BEEF-vdW predicts that SrBr2 (R-3m) has an isotropic shear modulus μ (Hill approximation) of 5.43 GPa, a Young's modulus (Voigt–Reuss–Hill average) of 14.10 GPa, a single-crystal elastic constant C11 of 29.74 GPa, a single-crystal elastic constant C12 of 9.16 GPa and a single-crystal elastic constant C13 of 6.72 GPa. SCAN gives RuTa (P4/mmm, no. 123) (+1.5% strain applied along the [001] axis) an average volume per atom of 16 Å^3/atom. When unstrained RuTa (P4/mmm) is measured, the volume is 15.79 Å³/atom (diffraction). r2SCAN predicts that SnAl$_{2}$SrBa$_{2}$S$_{9}$ (P$\bar{3}$m1, no. 164) has a density of electronic states g(E) within roughly 0.4 eV on either side of the Fermi level of 0.507 states/eV per atom. PET-OMat-S (machine-learned potential) predicts that GaZnCo$_{2}$Ir$_{2}$Ti$_{2}$ (P$\bar{4}$m2, no. 115) has an isotropic shear modulus μ (Hill approximation) of 60.38 GPa, a Young's modulus (Voigt–Reuss–Hill average) of 164.3 GPa, a single-crystal elastic constant C11 of 311.3 GPa, a single-crystal elastic constant C12 of 98.92 GPa, a single-crystal elastic constant C13 of 180.2 GPa and a single-crystal elastic constant C33 of 233.1 GPa. HSE06 gives ordered MnHgS$_{0.5}$Te$_{1.5}$ (R3m, no. 160) (remark: not the ground state) a maximum spin magnetic moment on a single atom of 4.507 μB. PBEsol predicts that YTi2Al4 (I4/mmm) has an average volume per atom of 18 Å^3/atom. rMS-RPBEl predicts that FePt6Ag (P4/mmm) (remark: doubtful: it includes the strain energy of another functional's geometry) has a formation energy per atom of -0.1 eV atom⁻¹. PBEsol predicts that W$_{2}$Ba$_{4}$SO$_{7}$ (C2/m, no. 12) has a bulk modulus B of 118 GPa.